Calculated properties

ZnSiN2 (P3m1)
functional: GW (G0W0 from PBE)
theoretical bandgap: 1.5 eV

GaAl2N3 (Cmc21)
functional: B3LYP
theoretical bandgap: 5.1 eV
lab value: GaAl2N3 (alloy, P63mc): band gap = 4.87 eV (film, optical transmittance and reflectance)